Computed values

Q: What does rev-vdW-DF2 give for ordered GeS₀.₂₅Se₀.₇₅ in Pm, #6 (-0.5% uniaxial strain along [001])?
A: The calculated band gap is 0.80 eV.
Measurements on GeS0.25Se0.75 (alloy, Pnma) find a band gap of 1.27 eV (nanostructure, diffuse reflectance).

Q: What does PET-OMAD-S (machine-learned potential) give for Al1 As5 Ga7 P3 in Pm, #6?
A: The mean atomic volume is 21.7 A^3/atom.